PET-OMat-S (machine-learned potential) run on orthorhombic Nb3Ga4 (space group Immm) finished: atomic volume = 16.8 Å^3/atom
SOGGA11 run on trigonal Cd6Rh2Pt (space group P-3m1) finished: atomic volume = 18.9 Å^3/atom
HSE06+D3 run on CuC2N3 (space group Cmcm), +2% uniaxial strain along [001] finished: atomic volume = 14.6 Å^3/atom
rVV10 run on cubic UGe3 (space group Pm-3m) finished: atomic volume = 19.3 Å^3/atom [lab value: volume = 18.60 Å³/atom (diffraction)]
LAK run on L12 Pd3Sn (space group Pm-3m), -2% biaxial strain in the (001) plane finished: atomic volume = 17.0 Å^3/atom [lab value: unstrained Pd3Sn (Pm-3m): volume = 15.71 Å³/atom (diffraction)]
SevenNet-0 (machine-learned potential) run on DyGaH4F2 (space group I4/mmm) finished: atomic volume = 15.4 Å^3/atom
DFT (r2SCAN) run on AlB2-type NbB2, +3.6% biaxial strain in the (10-10) plane finished: atomic volume = 9.7 Å^3/atom
rev-vdW-DF2 run on ZrSiTe4 (space group Cmc21), at 1.5 GPa finished: atomic volume = 27.6 Å^3/atom
hybrid DFT (HSE06) run on 2H delafossite CuAlO2, +0.5% biaxial strain in the (10-10) plane finished: atomic volume = 10.1 Å^3/atom [lab value: unstrained CuAlO2 (P63/mmc): volume = 9.99 Å³/atom (diffraction)]
MACE-MPA-0 (machine-learned potential) run on orthorhombic Ti6Co5Pd (space group Immm) finished: atomic volume = 13.7 Å^3/atom
DFT (r2SCAN) run on rhombohedral Ga6AlAsSb6 (space group R3m) finished: atomic volume = 28.1 Å^3/atom
PET-OMat-S (machine-learned potential) run on trigonal B4NAsSb2 (space group P3m1) finished: atomic volume = 14.4 Å^3/atom
DFT (LDA) run on trigonal Sn2ZrS4Te2 (space group P-3m1) finished: atomic volume = 23.9 Å^3/atom
rev-vdW-DF2 run on monoclinic Bi6S2Te7 (space group C2/m), -1.5% biaxial strain in the (100) plane finished: atomic volume = 32.3 Å^3/atom
DFT (PBEsol) run on triclinic ordered Ta0.5Nb0.5Pt7 (space group P-1) finished: atomic volume = 15.2 Å^3/atom
MACE-MPA-0 (machine-learned potential) run on monoclinic In2BP2As (space group Cm) finished: atomic volume = 21.9 Å^3/atom
EAM (force field) run on trigonal Ti3Ni2Cu (space group P-3m1) finished: atomic volume = 14.3 Å^3/atom
PET-OMat-S (machine-learned potential) run on CaMoF6 (space group Fm-3m) finished: atomic volume = 19.3 Å^3/atom
DFT (r2SCAN) run on rhombohedral Zr2AlB (space group R-3m) finished: atomic volume = 18.3 Å^3/atom
SevenNet-l3i5 (machine-learned potential) run on tetragonal Tb2O2Se (space group I4/mmm) finished: atomic volume = 18.2 Å^3/atom
r²SCAN+D3(BJ) run on C12H12Br2Cl2CuN2 (space group P-1), +3% biaxial strain in the (001) plane finished: atomic volume = 12.3 Å^3/atom [lab value: unstrained C12H12Br2Cl2CuN2 (P-1): volume = 12.40 Å³/atom (111 K, diffraction)]
PBEsol+D3 run on monoclinic SrN6 (space group P2_1/m) finished: atomic volume = 14.0 Å^3/atom
hybrid DFT (HSE06) run on SrAu2GeS2Se2 (space group P21212), P21212 order with 54% unlike pairs finished: atomic volume = 26.8 Å^3/atom
PET-MAD-S 1.6 (machine-learned potential) run on trigonal TiNb3CN3 (space group P3m1), -2.4% uniaxial strain along [11-20] finished: atomic volume = 10.7 Å^3/atom
rVV10 run on C18H8N4O2 (space group C2/m), +1% uniaxial strain along [100] finished: atomic volume = 9.6 Å^3/atom [lab value: unstrained C18H8N4O2 (C2/m): volume = 10.04 Å³/atom (296 K, diffraction)]
PET-OMat-S (machine-learned potential) run on L12 Ag3In, +1.2% uniaxial strain along [111] finished: atomic volume = 19.1 Å^3/atom [lab value: unstrained Ag3In (Pm-3m): volume = 17.79 Å³/atom (diffraction)]
DFT (PBEsol) run on tetragonal Ta2Au (space group I4/mmm) finished: atomic volume = 17.2 Å^3/atom
DFT (PBEsol) run on UCu2Si2 (space group P4/nmm) finished: atomic volume = 15.2 Å^3/atom [lab value: UCu2Si2 (I4/mmm): volume = 15.75 Å³/atom (diffraction)]
DFT (r2SCAN) run on TiZr2N (space group Immm) finished: atomic volume = 16.9 Å^3/atom
PBE+U run on triclinic V2S3O9 (space group P1) finished: atomic volume = 14.8 Å^3/atom
DFT (PBEsol) run on CrRh2Se4 (space group C2/m), spins parallel finished: atomic volume = 17.9 Å^3/atom
HISS run on Rb2NiCl5 (space group I4mm) finished: atomic volume = 30.2 Å^3/atom